Simulation summary

* Pt2Al3Ge (space group Pnma, No. 62): r2SCAN width of the photon-energy interval showing hyperbolic behaviour 0.00 eV, chroma 31, lightness index L* 84, red–green coordinate a* 3, b* (yellowness/blueness) 31, minimum plasma energy over polarizations 5.55 eV
* MoO3 (space group I23): HSE06 calculated smallest valence-to-conduction band separation at the same k-point 2.79 eV; vs lab value: MoO3 (orthorhombic alpha-MoO3, Pnma): smallest direct gap = 3.2 eV (nanostructure, diffuse reflectance spectroscopy)
* β-MnS (space group F-43m): HSEsol calculated energy gap 3.28 eV
* BaTa2O6 (space group P-31m, No. 162): r2SCANh total (electronic + ionic) dielectric constant 14.9; vs lab value: BaTa2O6 (phase not stated): static permittivity = 22 (film, sputtered)
* Te2Se (space group P2/c, No. 13), temperature: 300: r2SCAN+rVV10 highest principal lattice thermal conductivity (LTC) at 300 K from an r2SCAN phonon BTE calculation 1.48 W m⁻¹ K⁻¹, κ_L (avg., isotopically pure, 300 K, r2SCAN-BTE) 0.92 W m⁻¹ K⁻¹, proportion of heat-carrying phonon scattering due to four-phonon interactions in an r2SCAN BTE calculation at 300 K 18.6 %, thermal-conductivity-weighted median phonon mean free path at 300 K from r2SCAN BTE calculations 8.0 nm, lattice thermal conductivity κ_a at 300 K from r2SCAN BTE calculations 1.48 W m⁻¹ K⁻¹, lattice contribution to the thermal conductivity along b at 300 K (Boltzmann transport, r2SCAN meta-GGA) 0.76 W m⁻¹ K⁻¹
* Rb4ZnGa12Sb4P6 (space group I-43m, No. 217), temperature: 600, bands: hse06, carriers: electrons, doping: 19: strained cells' stresses (r2SCAN) longitudinal (P-wave) modulus fed into AMSET 109 GPa
* pyrite IrTe2: r2SCAN+rVV10 formation enthalpy -0.26 eV atom⁻¹
* Ca4GeTe5 (space group R-3m): r2SCANh net spin moment 0.00 μ_B/atom